{"formula": "calcite-type MnCO3", "xc": "r2SCAN0", "cell parameter a [Å]": 4.754, "lattice constant c [Å]": 15.572, "experiment": "a = 4.777, c = 15.664 Å (calcite type (rhodochrosite), 299 K, X-ray diffraction)"}
{"formula": "silver tin selenide (Ag8SnSe6)", "sg": "Pmn21", "xc": "r2SCANh", "remark": "it relaxed far from the starting structure", "cell parameter a [Å]": 8.030, "cell length b [Å]": 7.854, "lattice constant c [Å]": 11.044, "experiment": "a = 11.07 Å (β', 298 K, on the paper's own axes)"}
{"formula": "terbium boride (TbB4)", "sg": "P4/mbm", "xc": "rVV10", "cell parameter a [Å]": 7.127, "lattice constant c [Å]": 4.047, "experiment": "a = 7.119, c = 4.029 Å (tetragonal)"}
{"formula": "Cr2Ca3Si3O12 garnet", "xc": "hybrid DFT (HSE06)", "cell parameter a [Å]": 12.002, "experiment": "a = 11.999 Å (garnet, 299 K, X-ray diffraction)"}
{"formula": "rocksalt BaSe", "sg": "Fm-3m", "xc": "revPBE+D3", "cell parameter a [Å]": 6.573, "experiment": "a = 6.616 Å (rocksalt)"}
{"formula": "C40 NbSi2", "sg": "P6222", "xc": "HSE06+D3", "cell parameter a [Å]": 4.703, "lattice constant c [Å]": 6.489, "experiment": "a = 4.791, c = 6.588 Å (CrSi2 type)"}
{"formula": "FeOCl", "sg": "Pmmn", "xc": "RPBE", "remark": "it relaxed far from the starting structure", "cell parameter a [Å]": 3.414, "cell length b [Å]": 3.751, "lattice constant c [Å]": 9.526, "experiment": "a = 3.79 Å (on the paper's own axes)"}
{"formula": "intermetallic Pd2In3", "sg": "P-3m1", "xc": "revPBE", "cell parameter a [Å]": 4.659, "lattice constant c [Å]": 5.629, "experiment": "a = 4.537, c = 5.508 Å"}